DFT results

crystal & space group & system & experiment & theory & remark & calculated E_g (direct) [eV] \\
\hline
GeSiO4 & Cmmm & (010) surface, 12.4 Å film & - & HSE06 & - & 3.831 \\
Al3P2As & P3m1 & (11-20) surface, 9.9 Å film & - & HSE06 & - & 1.761 \\
AlGaO3 & R-3, rhombohedral & (0001) facet, 8.8-Å-thick slab & AlGaO3 (alloy, R-3c): band gap = 6.45 eV (film, XPS energy-loss onset) & PBE & - & 3.778 \\
NaNbCl6 & P21/c & - & - & HSE06@PBE & - & 3.874 \\
SnSSe & C2/m, monoclinic & - & - & PBE+D3(BJ) & - & 1.044 \\
ordered GaSe0.5S0.5 & P63mc, hexagonal & free-standing 2D crystal, N = 4 layers & - & LDA+SOC & - & 1.142 \\
Bi2O2S & I4/mmm, tetragonal & - & - & HSE06@PBE & - & 2.263 \\
2H-SnS2 & - & - & smallest direct gap = 2.88 eV (CdI2 type (C6), direct transition, optical absorption) & r2SCAN+D3(BJ) & - & 2.246 \\
GaAs & - & (110) facet, 16.3-Å-thick slab & bulk GaAs (F-43m): band gap = 1.5 eV (0 K) & r2SCAN & - & 1.126 \\
chalcopyrite MgSiP2 & - & (110) facet, 4.1-Å-thick slab & bulk MgSiP2 (chalcopyrite, I-42d): band gap = 2.34 eV (UV-vis-NIR transmittance) & r2SCAN & - & 1.835 \\
matlockite-type SrFBr & P4/nmm, tetragonal & (100) facet, 4.2-Å-thick slab & - & r2SCAN & - & 5.475 \\
TiZrSr2O6 & I4/m, tetragonal & (100) facet, 11.2-Å-thick slab & - & B3LYP & - & 4.879 \\
K2PtSi2 & P-3m1 & (11-20) surface, 11.5 Å film & - & SCAN & doubtful: the gap is so narrow that the bands may be crossed or inverted & 0.050 \\
SnGe2Te3 & Cm & - & - & HSE03 & - & 0.462 \\
ordered CaCl1.5Br0.5 & P-6m2, hexagonal & - & - & PBE0@PBE & - & 6.089 \\
LaSiGeTaO8 & I-4m2 & (100) surface, 10.4 Å film & - & PBEsol & - & 2.640 \\